compound, space group, theory, volume at 300 K with vibrations by r2SCAN [Å³ per atom], measured
epsilon-TiH2, I4/mmm, "r²SCAN, at 300 K with vibrations", 7.34, volume = 7.25 Å³/atom (diffraction)